Simulation summary

MgLaAgSi2 [I-4m2] / DFT (r2SCAN) / V/N: 20 Å³/atom
Y2MnAsO8 [I-4m2], (100) surface, 7.1 Å film / hybrid DFT (HSE06) / average nearest-neighbor distance ⟨d_NN⟩: 1.771 Å / geometric slab thickness excluding atomic radii: 6.138 Å / separation of the closest pair of atoms: 1.608 Å
AlInPAs [Pmm2], neutral As on the Al site (As_Al) (next to 4 As), 32-atom cell, from the pure elements / DFT (PBEsol) / energy of formation: 2.2 eV
Al4Co2Mn [R-3m], neutral vacancy on the Al sublattice (V_Al) (10-fold site), 42-atom cell / DFT (PBEsol) / DOS within ~0.4 eV of E_F: 0.537 states/eV per atom / spin polarization P close to the Fermi level: 0.38 % / total magnetization of the cell: 1.904 μB / maximum local spin moment: 2.824 μB
InSeS [Cm] / BEEF-vdW / computed bandgap: 0.4 eV
Ag3CaSr2 [P-3m1], (10-10) face, 9.3 Å film / SOGGA / computed bandgap: 0.0 eV
HfCuTlS3 [Cmcm], (110) face, 10.6 Å film / DFT (r2SCAN) / ionization energy: 5.1 eV
Fr2NiCl6 [Fm-3m], (110) surface, 14.5 Å film / EV93 / ionization energy: 6.4 eV
AlGa2BAs4 [R3m], (11-20) face, 5.8 Å film / sX-LDA / computed bandgap: 0.5 eV
SiN2 [Pa-3], vanadium dopant on a Si site, 1 in 16 / DD-PBE0 / total magnetization of the cell: 1 μB / maximum local spin moment: 1.007 μB
Co2BaF6 [P-31m] / PET-OMat-S (machine-learned potential) / compression modulus: 61 GPa
Be2Zn4SeTe5 [Cm], neutral Be vacancy (next to 4 Te), 36-atom cell, from the pure elements / PET-OMAD-S (machine-learned potential) / energy of formation: 1.7 eV
CdPb2Se3 [P-3m1] / hybrid DFT (HSE06) / computed bandgap: 0.9 eV
Ni3TlO6 [C2/m], (010) face, 16.9 Å film / r²SCAN+rVV10 / EA: 5.6 eV
beta-TaNO [P21/c], (110) face, 7.0 Å film / DFT (LDA) / computed minimum direct band gap: 1.856 eV [experiment: bulk TaNO (P21/c): smallest direct gap 2.67 eV (powder, optical)]
NiRh3 [Fmmm] / hybrid DFT (HSE06) / DOS within ~0.4 eV of E_F: 0.574 states/eV per atom / spin polarization P close to the Fermi level: -8.53 % / maximum local spin moment: 1.399 μB
NbHfLaN3 [P21/m], (100) face, 5.6 Å film / HSE03 / DOS within ~0.2 eV of E_F: 0.372 states/eV per atom
B6N5P [Pmm2], neutral vacancy on the B sublattice (V_B) (site 2 of 4), 48-atom cell / DFT (r2SCAN) / computed maximum bandgap in the neighbourhood of the Fermi energy: 0.604 eV / computed HOMO-LUMO energy gap ΔE_HL: 0.000 eV
Ga6Fe6Y [Immm], neutral vacancy on the Ga sublattice (V_Ga) (site 3 of 3), 26-atom cell / DFT (PBEsol) / mean outward NN displacement Δr around the defect: -0.039 Å / largest displacement magnitude among host-lattice atoms: 0.154 Å
AuCu3Ag2I8 [C2] / SevenNet-l3i5 (machine-learned potential) / VRH shear modulus G: 4.39 GPa / E_VRH: 10.99 GPa / highest phonon frequency at q = 0 for the cell used in the calculation: 150.8 cm-1 / alloy formation enthalpy from the I-4 parent compounds AgCu2I4 and AgAu2I4: -1.137 meV/atom / polycrystalline Poisson's ratio ν (Hill average): 0.251 / longitudinal wave velocity of the polycrystalline aggregate: 1.569 km/s
Sc2NS [P63/mmc], (11-20) face, 5.0 Å film / DFT (r2SCAN) / average nearest-neighbor distance ⟨d_NN⟩: 2.243 Å / geometric slab thickness excluding atomic radii: 4.033 Å / separation of the closest pair of atoms: 2.099 Å
CuAgF6 [R-3], (11-20) face, 10.5 Å film / PBEsol+U (remark: doubtful: it includes the strain energy of another functional's geometry) / surface formation energy: 0.4 J/m2
ZnCdS2 [I-42d] / hybrid DFT (HSE06) / V/N: 23 Å³/atom
SnPdS4 [P2/m] / HSE06+D3 / computed bandgap: 1.2 eV